BaZnAsF (No. 129), (100)-oriented surface, 4.2 Å film
functional: HSE06@PBE
VBM depth below vacuum: 4.36 eV

Mo2Te3S (No. 8), sheet, 3 layers
functional: HSE06@PBE
remark: doubtful
VBM depth below vacuum: 4.14 eV

SrCdZnAs2 (No. 156), (11-20)-oriented surface, 4.3 Å film
functional: GGA-PBEsol
VBM depth below vacuum: 4.34 eV

MgZn3O4 (No. 156), (11-20)-oriented surface, 4.9 Å film
functional: GGA-PBEsol
VBM depth below vacuum: 5.84 eV

příbramite (CuSbSe2) (No. 62), (010)-oriented surface, 8.1 Å film
functional: GGA-PBE
VBM depth below vacuum: 4.94 eV
experiment: CuSbSe2 (Pnma): ionisation energy 4.88 eV (hydrazine solution-processed film)

NaInSeTe (No. 12), (100)-oriented surface, 4.0 Å film
functional: GGA-PBEsol
VBM depth below vacuum: 5.78 eV

wurtzite AlN, (10-10)-oriented surface, 5.4 Å film
functional: GGA-PBE
VBM depth below vacuum: 5.65 eV
experiment: AlN (P63mc): ionisation energy 9.5 eV (air-exposed epitaxial film, unchanged after sputter and anneal, synchrotron ARUPS)

alpha-PbO2-type SnO2 (No. 60), (001)-oriented surface, 5.2 Å film
functional: HSE06@PBE
VBM depth below vacuum: 8.63 eV
experiment: SnO2 (rutile, P42/mnm): ionisation energy 8.5 eV

KAgSb2S4 (No. 5), (100)-oriented surface, 13.6 Å film
functional: PBE+D3
VBM depth below vacuum: 4.86 eV

ScAlN2 (No. 156), (11-20)-oriented surface, 6.7 Å film
functional: HSE
VBM depth below vacuum: 5.07 eV

Cd4S2SeTe (No. 8), (010)-oriented surface, 6.4 Å film
functional: HSE06@PBE
VBM depth below vacuum: 6.25 eV

rock-salt BaS (Fm-3m), (110) surface, 15.7 Å film
functional: revPBE+D3
VBM depth below vacuum: 3.13 eV
experiment: BaS (cubic, Fm-3m): ionisation energy 4.9 eV (298 K, photoelectric threshold)

wurtzite ZnSe (P63mc), (10-10) surface, 3.5 Å film
functional: LDA
VBM depth below vacuum: 5.93 eV
experiment: ZnSe (F-43m): ionisation energy 6.7 eV (sum of band gap and electron affinity)

InAu3O2 (No. 166), (0001)-oriented surface, 6.8 Å film
functional: GGA-PBEsol
VBM depth below vacuum: 4.78 eV

zincblende InSb, (110)-oriented surface, 6.9 Å film
functional: GGA-PBE
VBM depth below vacuum: 4.53 eV
experiment: ionisation energy 4.77 eV (single crystal, (110) face, 300 K, p-type, 5e14 cm-3, photoelectric emission)

SnSSe (No. 12), sheet, 1 layer
functional: r²SCAN+rVV10
VBM depth below vacuum: 6.45 eV

KAgBr2 (No. 164), (10-10)-oriented surface, 3.7 Å film
functional: r²SCAN
VBM depth below vacuum: 5.56 eV

Sn2ZnO3 (No. 12), (100)-oriented surface, 13.3 Å film
functional: LDA
VBM depth below vacuum: 4.90 eV

InGaS3 (No. 12), (110)-oriented surface, 11.0 Å film
functional: LDA
VBM depth below vacuum: 5.61 eV

Ag2Se (No. 63), (100)-oriented surface, 9.0 Å film
functional: LAK
VBM depth below vacuum: 5.68 eV

rocksalt GeTe, (100)-oriented surface, 12.0 Å film
functional: PBEsol+SOC
VBM depth below vacuum: 4.20 eV

BiSbTe3 (No. 160), sheet, 3 layers
functional: HSE06+D3(BJ)
remark: doubtful
VBM depth below vacuum: 5.03 eV

MnPS3, neutral Mn vacancy in a sheet, 30-atom cell
functional: HSE03
remark: not the ground state; doubtful: the step to a band edge, which was taken from another method's bands, may not hold here
VBM depth below vacuum: 6.38 eV

InTe (No. 12), (110)-oriented surface, 12.4 Å film
functional: GGA-PBE
VBM depth below vacuum: 5.14 eV

zincblende AlAs (No. 216), (110)-oriented surface, 10.0 Å film
functional: r²SCAN+D3(BJ)
VBM depth below vacuum: 5.61 eV
experiment: AlAs (F-43m): ionisation energy 6 eV

Na3In2CoO6 (No. 12), (010)-oriented surface, 9.4 Å film
functional: r²SCAN
VBM depth below vacuum: 4.09 eV

zinc-blende MgSe (F-43m), (110) surface, 10.5 Å film
functional: GGA-PBEsol
VBM depth below vacuum: 6.21 eV

WMoS4 (No. 51), sheet, 2 layers
functional: PBE+D3(BJ)
VBM depth below vacuum: 5.37 eV

InGaAlSb3 (Imm2), (100) surface, 8.9 Å film
functional: GGA-PBEsol
VBM depth below vacuum: 4.62 eV

BiSbSe2Te (No. 160), sheet, 2 layers
functional: PBE+D3(BJ)
VBM depth below vacuum: 5.28 eV

GaTe (No. 160), sheet, 1 layer
functional: LDA
VBM depth below vacuum: 5.53 eV
experiment: GaTe (C2/m): ionisation energy 4.95 eV

In2Ga3As4Sb (No. 160), (11-20)-oriented surface, 4.2 Å film
functional: r²SCAN
VBM depth below vacuum: 5.34 eV